compound	space group	system	experiment	method	remark	result
Li(H2SeO3)(HSeO3)	Pc	-	-	r2SCAN+rVV10	-	cohesive energy (Ec) 3.73 eV/atom
Cs2ZnGe3Se8	P212121	on the r2SCAN+rVV10 structure	band gap 2.31 eV (orthorhombic)	G0W0 from HSE06	-	calculated minimum vertical gap between the valence and conduction bands 3.06 eV
cubic MnV₂O₄	-	-	volume 11.04 Å³/atom (diffraction)	r2SCAN+D3	D3 may have made this false	V/N 10.7 Å³ per atom
zinc-blende ZnS	F-43m	-	C44 46.13 GPa (sphalerite, 298 K)	optB88-vdW	-	elastic stiffness constant C33 97.9 GPa; elastic stiffness constant C44 45.5 GPa; elastic stiffness constant C66 45.5 GPa
KTaO₃ (potassium tantalate)	Pm3̄m	-	volume 12.69 Å³/atom (298 K, diffraction)	r2SCAN+D3	-	V/N 12.6 Å³ per atom
pyrite-type PtSb2	Pa-3	-	a = 6.442 Å (diffraction)	HSE06+D3	-	a 6.370 Å
La₄Cu₆MnS₁₀ (lanthanum copper manganese sulfide)	P1̄	-	-	rVV10	-	a 6.650 Å; unit-cell parameter b 7.375 Å; c 8.912 Å; unit-cell parameter α 83.46 deg; angle between the a and c axes 74.46 deg; γ 89.75 deg
brucite magnesium hydroxide	P3̄m1	-	bulk modulus 46 GPa (Brillouin scattering)	B3LYP, Reuss's bound, as under hydrostatic pressure	-	bulk modulus K 22 GPa
demicheleite-(Cl) (BiSCl)	Pnma	-	band gap 1.89 eV (experimental value quoted from Springer Materials)	RPBE	it relaxed far from the starting structure	calculated minimum vertical gap between the valence and conduction bands 2.11 eV
Na₃VB₆O₁₃	P2₁2₁2₁	at the r²SCAN equilibrium geometry	-	an optimally tuned hybrid	-	calculated minimum vertical gap between the valence and conduction bands 6.61 eV
spinel cadmium chromium sulfide	Fd3̄m	-	a = 10.243 Å (spinel)	OFR2	-	a 10.206 Å
gamma′-trinickel aluminide	-	-	C44 125 GPa (L1_2, single crystal, 298 K)	MS2	-	elastic stiffness constant C33 286 GPa; elastic stiffness constant C44 159 GPa; elastic stiffness constant C66 159 GPa
LuCo3B2	P6/mmm	-	volume 10.77 Å³/atom (diffraction)	PBE0	-	V/N 10.7 Å³ per atom
rock-salt PbTe	Fm-3m	-	band gap 0.19 eV (rock salt, 4 K, earlier experiment)	HSEsol	-	calculated electronic band gap 1.03 eV
C15 LaPt2	Fd-3m	-	-	PBE+D3	-	formation energy per atom -1.07 eV/atom
MgCu2-type HfMo₂	-	-	volume 18.13 Å³/atom (diffraction)	AM05	-	V/N 17.4 Å³ per atom